With rev-vdW-DF2, we obtain for C40 niobium disilicide a formation energy of -0.54 eV per atom. Experiment gives it a formation enthalpy of -161 kJ/mol (give or take 0.017, at 298 K). Calculations on Ca3Ga3TaSi2O14 in P321 with r²SCAN yield a formation energy of -2.90 eV per atom. Calculations on B1 rubidium fluoride with GGA-PBE yield a lattice constant a of 5.745 Å. In experiments on RbF (Fm-3m), a = 5.63 Å (NaCl structure, x-ray diffraction). Calculations on hcp scandium in P6_3/mmc with r2SCAN+rVV10 yield a magnetic moment of 0.68 μB per atom.